Within r²SCAN0, Rb₄AuI₃ [Cmmm, #65] is found to have a calculated minimum direct band gap of 4.783 eV. MgIn₂Se₄ [P4̄2m, #111] was studied in PBEsol, where its calculated minimum direct band gap equals 1.059 eV. HfZrN2O [I4mm] (+1.5% uniaxial strain along [110]) was studied in BEEF-vdW, where its calculated minimum direct band gap equals 2.028 eV. Within HSE06+D3(BJ), TeSe₂ [C2, #5] (at 2 GPa) is found to have a calculated minimum direct band gap of 0.853 eV. Within PBEsol, BeAg₂GeTe₃Se [P1, #1] is found to have a calculated minimum direct band gap of 0.384 eV. Within mTASK, chalcopyrite ZnSnN₂ [I4̄2d, #122] (+0.5% biaxial strain in the (001) plane) is found to have a calculated minimum direct band gap of 0.792 eV. Within DSH, ScInAl2N4 [P-4m2] (-1.2% biaxial strain in the (100) plane) is found to have a calculated minimum direct band gap of 3.570 eV. Within GW (G0W0 from HSE06), GaAl₂P₂As [P3m1, #156] (at 1.5 GPa) is found to have a calculated minimum direct band gap of 2.997 eV. Within SCAN0, Ca3SiO [Imma] (+1% biaxial strain in the (001) plane) is found to have a calculated minimum direct band gap of 1.284 eV. Measurements on unstrained Ca3SiO (Imma) find a band gap of 0.87 eV (powder, diffuse reflectance). CsScC2S6 [R-3] (on the lattice of CsAlC2S6) was studied in HSE12s, where its calculated minimum direct band gap equals 2.226 eV. Mg₃ZnO₄ [Pm3̄m, #221] (-4.5% uniaxial strain along [111], other dimensions held) was studied in GW (G0W0 from r²SCAN), where its calculated minimum direct band gap equals 6.235 eV. GaAlN₂ [Pmmn, #59] (-2% biaxial strain in the (100) plane) was studied in LDA, where its calculated minimum direct band gap equals 2.210 eV. SnGeO₄ [I4̄m2, #119] (at 15 GPa) was studied in LAK, where its calculated minimum direct band gap equals 3.853 eV. MgZnO2 [P-6m2] (+0.8% uniaxial strain along [1-100]) was studied in GLLB-SC, where its calculated minimum direct band gap equals 3.771 eV. In experiments on MgZnO2 (alloy, P63mc), the band gap is 4.5 eV (film). Within sX-LDA, In3Al2AsSb4 [R3m] (remark: doubtful: the gap is so narrow that the bands may be crossed or inverted) is found to have a calculated minimum direct band gap of 0.061 eV. CdHgS₂ [I4̄2d, #122] (+1% biaxial strain in the (100) plane) was studied in HSE06, where its calculated minimum direct band gap equals 1.159 eV, its strain energy per atom equals 0.784 meV atom⁻¹ and its average in-plane normal stress (+ tensile, − compressive) equals 0.487 GPa. YLuV2Se8 [I-4] (-0.75% biaxial strain in the (001) plane) was studied in r²SCAN+SOC, where its calculated minimum direct band gap equals 0.253 eV. BiOF [P6₃mc, #186] was studied in PBEsol, where its calculated minimum direct band gap equals 3.266 eV. In experiments on BiOF (matlockite (PbFCl) type, P4/nmm), the band gap is 3.6 eV. Within N12, rock-salt CdS [Fm-3m] (-0.5% uniaxial strain along [110]) is found to have a calculated minimum direct band gap of 1.961 eV. Experimentally, unstrained CdS (wurtzite, P63mc) has a band gap of 2.5 eV (bulk). ScGaAlN₃ [P3m1, #156] was studied in TM, where its calculated minimum direct band gap equals 2.073 eV. Within HSE06, NaYRuH6 [F-43m] (-1.6% biaxial strain in the (111) plane) is found to have a calculated minimum direct band gap of 4.024 eV. Within HLE17, Sb₂ScAlO₆ [R3m, #160] (+1.5% shear strain between [1-100] and [0001]) is found to have a calculated minimum direct band gap of 4.109 eV. Ga₂STe₂ [Imm2, #44] (at 2 GPa) was studied in r2SCAN, where its calculated minimum direct band gap equals 1.938 eV. AlP [P42/mnm] was studied in HSE06, where its calculated minimum direct band gap equals 2.590 eV. As measured, AlP (F-43m) has a smallest direct gap of 3.6 eV (298 K, at zone centre). Mg2SeTe [R-3m] was studied in HSEsol, where its calculated minimum direct band gap equals 2.044 eV. Cu₂GeS₃ [Imm2, #44] (-1.5% uniaxial strain along [010]) was studied in HSE06 (remark: doubtful), where its calculated minimum direct band gap equals 0.750 eV. Experimentally, unstrained Cu2GeS3 (Cc) has a band gap of 1.59 eV (exciton photoluminescence). Within PBE0, Ga₂Te₃ [Imm2, #44] is found to have a calculated minimum direct band gap of 1.766 eV. Within M06-SX, monoclinic NiP2 [C2/c] (remark: doubtful: the k-points may have missed a band edge, or a crossing of bands) is found to have a calculated minimum direct band gap of 1.700 eV. Experiment gives NiP2 (C2/c) a band gap of 0.5 eV (monoclinic, polycrystal, thermal gap extrapolated to 0 K, resistivity vs temperature). Within HSE06, CuBC4N4 [P-43m] (+2.4% biaxial strain in the (111) plane) is found to have a calculated minimum direct band gap of 4.911 eV. Within HSE06+D3, Ca₂In₂S₅ [P3̄m1, #164] is found to have a calculated minimum direct band gap of 1.713 eV. BeAg₂TiSe₄ [I4̄, #82] was studied in HSE06, where its calculated minimum direct band gap equals 2.323 eV. Within HSE06, bct Si [I4/mmm, #139] (+1.5% uniaxial strain along [001]) (remark: doubtful) is found to have a calculated minimum direct band gap of 0.688 eV. Measurements on unstrained Si (diamond, Fd-3m) find a smallest direct gap of 3.4 eV (approximate).